Calculated properties

| compound | symmetry | system | theory | theoretical band gap [eV] | observed |
|---|---|---|---|---|---|
| Si2Te5 | C2/m | - | HSE06 hybrid DFT | 0.00 | - |
| BiLaMg2O6 | R-3 | - | HISS | 4.75 | - |
| Ge5Zn3 | R-3m | - | DFT (PBEsol) | 0.00 | - |
| AlAs4Ga4P | R3m | - | DFT (PBEsol) | 0.70 | - |
| CN2Ta2V | Cm | - | HSE06 hybrid DFT | 0.00 | - |
| Nb3Se2Te4 | P3m1 | - | HISS | 0.00 | - |
| Sr2CoCu | R3m | - | PBEsol+SOC | 0.00 | - |
| Ag3CdPt6 | Pm | (010)-plane biaxial strain: +2.25% | WC | 0.00 | - |
| Rh2TaZn | P4/mmm | - | HISS | 0.00 | - |
| In2Mg6Sr | P4/mmm | - | DFT (PBEsol) | 0.00 | - |
| MgSe2Te3Zn4 | I-4m2 | -2.4% [001] uniaxial strain | MGGAC | 2.53 | - |
| AgAu2In | I-4m2 | - | WC | 0.00 | - |
| ordered In0.5Ga0.5N | R3m | - | HSE06 hybrid DFT | 1.18 | In0.5Ga0.5N (alloy, wurtzite, P63mc): band gap 1.75 eV (film, 295 K, optical absorption) |
| AlCaOP | P6_3mc | constrained to the CaAlAsO lattice | N12-SX | 3.26 | - |
| ordered Cd0.8Hg0.2Se | R3m | under an applied pressure of 8 GPa | DD-RSH-CAM | 1.52 | - |
| Se2TeY2 | P-3m1 | constrained to the Y2S2Te lattice | DFT-LDA | 0.81 | - |
| AsCdCs2MgP | I2_12_12_1 | - | HSE06 hybrid DFT | 1.38 | - |
| Ag2PbSe2 | P-3m1 | - | vdW-DF2 | 0.44 | - |
| α-silver aluminate | - | (10-10)-plane biaxial strain: -0.75% | evGW0@PBEsol | 2.77 | unstrained AgAlO2 (3-layer polytype, R-3m): band gap 3.2 eV (powder, diffuse reflectance) |
| BiCuS4Ti | Imma | constrained to the CuBiHfS4 lattice | SOGGA11 | 0.00 | - |
| ordered RbBr0.5I0.5 | R-3m | - | r2SCAN meta-GGA | 4.36 | - |
| AlN4Sc2Y | R-3m | +1.6% equibiaxial strain in (10-10), other strain components zero | r²SCAN+D3(BJ)-ATM | 0.61 | - |
| CdMg2O3 | P-3m1 | (10-10)-plane biaxial strain: -0.8% | mBEEF | 2.74 | - |
| MgY2 | P4/mmm | - | HSEsol+SOC | 0.00 | - |